{"formula": "AgSe3", "sg": "P4/mmm", "xc": "PBE+D3(BJ)", "mean density of states in a window of roughly ±0.2 eV centred on EF [states/eV per atom]": 0.434, "mean carrier speed at the Fermi energy [10⁵ m/s]": 10.78}
{"formula": "orthorhombic Ag3Sb", "sg": "Pmm2, no. 25", "case": "uniaxial [100] strain of +0.8%", "xc": "LDA", "mean density of states in a window of roughly ±0.2 eV centred on EF [states/eV per atom]": 0.265, "mean carrier speed at the Fermi energy [10⁵ m/s]": 9.479, "strain energy per atom [meV per atom]": 0.364, "σ (uniaxial, tension positive) [GPa]": 0.603}
{"formula": "W", "sg": "Im-3m", "xc": "PBEsol", "mean density of states in a window of roughly ±0.2 eV centred on EF [states/eV per atom]": 0.462, "mean carrier speed at the Fermi energy [10⁵ m/s]": 8.222, "arithmetic mean of the Voigt and Reuss shear moduli [GPa]": 157.8, "E_Hill [GPa]": 407.7, "single-crystal elastic constant C11 [GPa]": 548.9, "single-crystal elastic constant C12 [GPa]": 213.9, "experimental value": "shear modulus = 157 GPa (polycrystal, 298 K), Young's modulus = 411 GPa (isotropic), C11 = 501 GPa (cubic, single crystal, 293 K), C12 = 198 GPa (bcc, single crystal, 298 K)"}
{"formula": "orthorhombic NiPdGe2", "sg": "Pmn21, no. 31", "case": "under biaxial strain of -4.5% in the (001) plane", "xc": "r2SCAN+rVV10", "mean density of states in a window of roughly ±0.2 eV centred on EF [states/eV per atom]": 0.381}
{"formula": "In2GaPAs2", "sg": "Immm", "xc": "r²SCAN", "mean density of states in a window of roughly ±0.2 eV centred on EF [states/eV per atom]": 0.508}
{"formula": "W2AlN3", "sg": "P-6m2", "xc": "r²SCAN", "mean density of states in a window of roughly ±0.2 eV centred on EF [states/eV per atom]": 0.269}
{"formula": "triclinic B4N2AsP", "sg": "P1, no. 1", "xc": "PBE", "mean density of states in a window of roughly ±0.2 eV centred on EF [states/eV per atom]": 0.125}
{"formula": "Pt2GeSi", "sg": "P21", "xc": "r²SCAN", "mean density of states in a window of roughly ±0.2 eV centred on EF [states/eV per atom]": 0.210}
{"formula": "hexagonal tantalum(III) nitride (TaN)", "sg": "P63/mmc, no. 194", "case": "under biaxial strain of -1.5% in the (11-20) plane", "xc": "PBE", "mean density of states in a window of roughly ±0.2 eV centred on EF [states/eV per atom]": 0.166, "mean carrier speed at the Fermi energy [10⁵ m/s]": 4.519, "strain energy per atom [meV per atom]": 10.50, "average in-plane stress (σxx + σyy)/2 (tensile > 0) [GPa]": -10.68}
{"formula": "monoclinic TaPtS4", "sg": "P2/m, no. 10", "xc": "LDA", "mean density of states in a window of roughly ±0.2 eV centred on EF [states/eV per atom]": 0.544}
{"formula": "HfSi4CGe4", "sg": "R3m", "case": "at 2.5 GPa", "xc": "r²SCAN", "mean density of states in a window of roughly ±0.2 eV centred on EF [states/eV per atom]": 0.437}
{"formula": "D023-ZrGa3", "xc": "LDA", "mean density of states in a window of roughly ±0.2 eV centred on EF [states/eV per atom]": 0.243}
{"formula": "hexagonal Ti4CrAlN2", "sg": "P-6m2, no. 187", "case": "uniaxial [0001] strain of -0.5%", "xc": "PBEsol", "mean density of states in a window of roughly ±0.2 eV centred on EF [states/eV per atom]": 0.693, "degree of spin polarisation around EF [%]": -6.33, "highest spin moment of any atom [μ_B]": 2.097, "strain energy per atom [meV per atom]": 0.301, "σ (uniaxial, tension positive) [GPa]": -1.439}
{"formula": "tetragonal RuRhCo2", "sg": "P4/mmm, no. 123", "xc": "r²SCAN", "mean density of states in a window of roughly ±0.2 eV centred on EF [states/eV per atom]": 1.281, "mean carrier speed at the Fermi energy [10⁵ m/s]": 3.180, "degree of spin polarisation around EF [%]": 1.13, "highest spin moment of any atom [μ_B]": 1.821}
{"formula": "rhombohedral CrNbCSi", "sg": "R3m, no. 160", "xc": "PBEsol", "mean density of states in a window of roughly ±0.2 eV centred on EF [states/eV per atom]": 0.920, "mean carrier speed at the Fermi energy [10⁵ m/s]": 2.626, "degree of spin polarisation around EF [%]": -11.07, "highest spin moment of any atom [μ_B]": 0.326}
{"formula": "half-Heusler PdMnSb", "sg": "F-43m, no. 216", "xc": "LDA", "mean density of states in a window of roughly ±0.2 eV centred on EF [states/eV per atom]": 0.234, "mean carrier speed at the Fermi energy [10⁵ m/s]": 8.629, "degree of spin polarisation around EF [%]": 91.98, "highest spin moment of any atom [μ_B]": 3.636, "experimental value": "ordered moment = 3.95 μB (for Mn, XMCD sum rules)"}